According to PBE+D3(BJ), the (11-20) face of AlAsInSb (space group R3m) (8.6 Å film) has a theoretical minimum vertical band gap of 1.089 eV. As measured, bulk HfO2 (monoclinic, P21/c) has a smallest direct gap of 5.61 eV (powder, 300 K, diffuse reflectance). According to HSE06@PBE, the (100) face of hafnium(IV) oxide (space group Pca2_1) (5.2 Å film) has a theoretical minimum vertical band gap of 5.851 eV. At the r²SCAN+rVV10 level, a nanosheet of Bi2Sb2Se3Te3 (space group Cm) (1 layer) shows a theoretical minimum vertical band gap of 1.206 eV. According to PBEsol, the (11-20) surface of InBP2 (space group R3m) (3.7 Å film) has a theoretical minimum vertical band gap of 1.146 eV. When bulk AlSb (zincblende, F-43m) is measured, the smallest direct gap is 2.22 eV. According to HSE06@PBE, the (110) face of zinc-blende aluminium antimonide (8.8 Å film) has a theoretical minimum vertical band gap of 1.870 eV. Experimentally, In0.5Ga0.5N (alloy, wurtzite, P63mc) has a band gap of 1.75 eV (film, 295 K, optical absorption). At the PBE level, the (11-20) face of GaInN2 (space group P3m1) (10.2 Å film) shows a theoretical minimum vertical band gap of 0.701 eV. At the PBEsol level, SiCO4 (space group C2221) shows a theoretical minimum vertical band gap of 6.398 eV. Measurements on Si3N4 (cubic spinel, Fd-3m) find a band gap of 4.8 eV (powder, soft X-ray absorption and emission spectroscopy). At the PBEsol+D3(BJ) level, β-trisilicon tetranitride shows a theoretical minimum vertical band gap of 4.278 eV. As measured, bulk In2O3 (Ia-3) has a band gap of 2.7 eV. At the PBE level, the (100) face of Rh2O3(II)-type diindium trioxide (12.0 Å film) shows a theoretical minimum vertical band gap of 0.997 eV. At the PBE+D4 level, the (001) face of AsCd (space group Pbca) (12.2 Å film) shows a theoretical minimum vertical band gap of 0.493 eV. Experiment gives BN (hexagonal (layered), P63/mmc) a smallest direct gap of 6.42 eV (film, 300 K, photocurrent excitation spectroscopy). At the PW91 level, a nanosheet of boron nitride (space group P-6m2) (4 layers) shows a theoretical minimum vertical band gap of 4.428 eV. Experimentally, bulk MgO (Fm-3m) has a band gap of 7.6 eV. According to HSE06+D3(BJ), the (11-20) face of wurtzite magnesium monoxide (6.6 Å film) has a theoretical minimum vertical band gap of 4.559 eV. In the lab, bulk NaI (Fm-3m) shows a band gap of 5.9 eV (at an uncertain temperature). According to PBE, the (110) face of B1 sodium iodide (9.1 Å film) has a theoretical minimum vertical band gap of 3.312 eV. At the r2SCAN level, Br2Cl3Na5 (space group C2/m) shows a theoretical minimum vertical band gap of 5.415 eV. At the PBEsol level, the (11-20) face of AsGaInSb (space group P3m1) (8.5 Å film) shows a theoretical minimum vertical band gap of 1.059 eV. At the HSE06@PBE level, a nanosheet of S3SeW2 (space group Pm) (2 layers) shows a theoretical minimum vertical band gap of 2.180 eV.